Calculated properties

Within DFT (r2SCAN), Nb₃C₂ in Fddd is found to have a mean atomic volume of 13.1 Å3/atom.
FeGaGe in Fddd was studied in DFT (r2SCAN), where its mean atomic volume equals 14.6 Å3/atom.
MgRuO4 in P2/c was studied in DFT (r2SCAN), where its mean atomic volume equals 10.7 Å3/atom.
Sc4Bi3 in I-43d was studied in r²SCAN+rVV10, where its mean atomic volume equals 25.0 Å3/atom.
Mg4ZnSe5 in Cmc21 was studied in DFT (r2SCAN), where its mean atomic volume equals 25.6 Å3/atom.
Within r²SCAN+rVV10, KPd₂In₃ in Cmcm is found to have a mean atomic volume of 23.8 Å3/atom.
Within DFT (r2SCAN), Na₃Nb₄O₁₂ in P1 is found to have a mean atomic volume of 12.6 Å3/atom.
Experiment gives BaO2 (I4/mmm) a volume of 16.52 Å³/atom (diffraction). CaC2-type BaO₂ was studied in PBE0, where its mean atomic volume equals 16.5 Å3/atom.
Within DFT (r2SCAN), Pd₃Ge in I4/mcm is found to have a mean atomic volume of 14.9 Å3/atom.
Within r²SCAN+U, RaCr₂O₆ in Cmcm is found to have a mean atomic volume of 15.0 Å3/atom.
Nd2ZnSi3 in Imm2 was studied in DFT (r2SCAN), where its mean atomic volume equals 20.6 Å3/atom.
Within DFT (r2SCAN), W₂AlSi₃ in P4mm is found to have a mean atomic volume of 13.8 Å3/atom.
Within r²SCAN+rVV10, CaAg₂SnS₄ in I4̄2m is found to have a mean atomic volume of 25.1 Å3/atom.
MnPd6Zn5 in Cmmm was studied in DFT (r2SCAN), where its mean atomic volume equals 14.1 Å3/atom.
In the lab, Nb4O5 (P42/nmc) shows a volume of 11.83 Å³/atom (diffraction). Within DFT-PBEsol, Nb4O5 in P42/nmc is found to have a mean atomic volume of 11.7 Å3/atom.
Within optB86b-vdW, La₂YC₆ in C2/m is found to have a mean atomic volume of 15.7 Å3/atom.
chalcopyrite MgSiAs₂ was studied in DFT (r2SCAN), where its mean atomic volume equals 23.3 Å3/atom.
Ca₂Al₃O₆F in P1̄ was studied in r²SCAN+rVV10, where its mean atomic volume equals 12.4 Å3/atom.
In the lab, LiRuIn2 (Fm-3m) shows a volume of 16.69 Å³/atom (diffraction). Within r²SCAN+rVV10, LiRuIn₂ in Fm3̄m is found to have a mean atomic volume of 16.7 Å3/atom.
RuAs₄ in C2/m was studied in DFT (r2SCAN), where its mean atomic volume equals 19.5 Å3/atom.
Within DFT (r2SCAN), MgZr₂N in R3̄m is found to have a mean atomic volume of 18.0 Å3/atom.
Within DFT (r2SCAN), TlAs in P6₃mc is found to have a mean atomic volume of 30.8 Å3/atom.
Within DFT (r2SCAN), CsHgTl in Pnma is found to have a mean atomic volume of 38.3 Å3/atom.
Within DFT (r2SCAN), Ta₆W₅Fe in Immm is found to have a mean atomic volume of 16.4 Å3/atom.